We ran DFT (r2SCAN) on ordered AlAs0.8Sb0.2 (space group I-4, tetragonal) and found that its heat of formation is -0.54 eV per atom.
We ran DFT (r2SCAN) on rock-salt CdS (+3.6% isotropic strain within the (111) plane) and found that its volume per atom is 21.1 Å³ per atom. Experimentally, unstrained CdS (F-43m) has a volume of 24.81 Å³/atom (diffraction).
We ran DFT (r2SCAN) on ScNiGa (space group P-62m, hexagonal) (uniaxial strain ∥ [1-100]: -3%) and found that its axial stress under uniaxial loading (tensile positive) is -3.723 GPa.
We ran SevenNet-l3i5 (machine-learned potential) on CaLaAg (space group I4mm, tetragonal) and found that its G_Hill is 14.29 GPa, its Hill-averaged Young's modulus is 37.21 GPa, its elastic modulus C11 is 51.45 GPa, its elastic modulus C12 is 20.70 GPa, its elastic modulus C13 is 22.03 GPa and its elastic modulus C33 is 49.60 GPa.
We ran GFN1-xTB (tight binding) on open-framework Si (Si24) (space group Cmcm, orthorhombic) (uniaxial strain ∥ [001]: -0.8%) and found that its harmonic average of the effective mass of holes over crystal directions is 0.453 m0, its strain-induced change in total energy is 0.450 meV/atom and its axial stress under uniaxial loading (tensile positive) is -0.762 GPa. As measured, unstrained Si (phase not stated) has a hole mass of 0.16 m_e (lowest hole mass).
When Pd6SbTe2 (space group I4mm, tetragonal) is calculated with DFT (r2SCAN), the unit-cell parameter a is 4.125 Å, the c-axis lattice parameter is 20.29 Å, the mass density is 9.768 g/cm³, the ⟨d_NN⟩ is 2.699 Å, the minimum distance from Sb to its nearest neighbors is 2.796 Å and the maximum distance from Sb to its first-shell neighbors is 2.917 Å.
We ran DFT (PBEsol) on Rh3NiGa2 (space group P-3m1, trigonal) (uniaxial strain ∥ [1-100]: -1%) and found that its D(E) averaged from about 0.2 eV below to about 0.2 eV above E_F is 0.930 states/eV per atom, its spin polarization P close to the Fermi level is -22.35 %, its largest atomic spin magnetic moment is 0.467 μ_B, its strain-induced change in total energy is 0.808 meV/atom and its axial stress under uniaxial loading (tensile positive) is -1.966 GPa.
When YTiTaO6 (space group P-31c, trigonal) is calculated with SOGGA11, the elastic modulus C13 is 80.74 GPa, the elastic modulus C33 is 186.1 GPa, the elastic modulus C44 is 49.64 GPa, the Hill-averaged Poisson ratio is 0.302, the speed of sound (longitudinal, polycrystalline) is 6.198 km s⁻¹ and the transverse acoustic velocity v_T in polycrystalline form is 3.300 km s⁻¹.
We ran GAM on Co2Pt2Ni3 (space group R3m) and found that its magnetic moment per atom is 0.91 μB/atom.
We ran hybrid DFT (HSE06) on Ba3SiF2 (space group Immm, orthorhombic) and found that its calculated bandgap energy is 0.00 eV.
We ran SevenNet-0 (machine-learned potential) on Cs2GaH4F (space group P4/mmm, tetragonal) and found that its lowest zone-centre optic mode frequency (negative when imaginary) is -291.6 1/cm.
We ran DFT (PBEsol) on Zr2NiPd (space group Pmc2_1, orthorhombic) and found that its heat of formation is -0.55 eV per atom.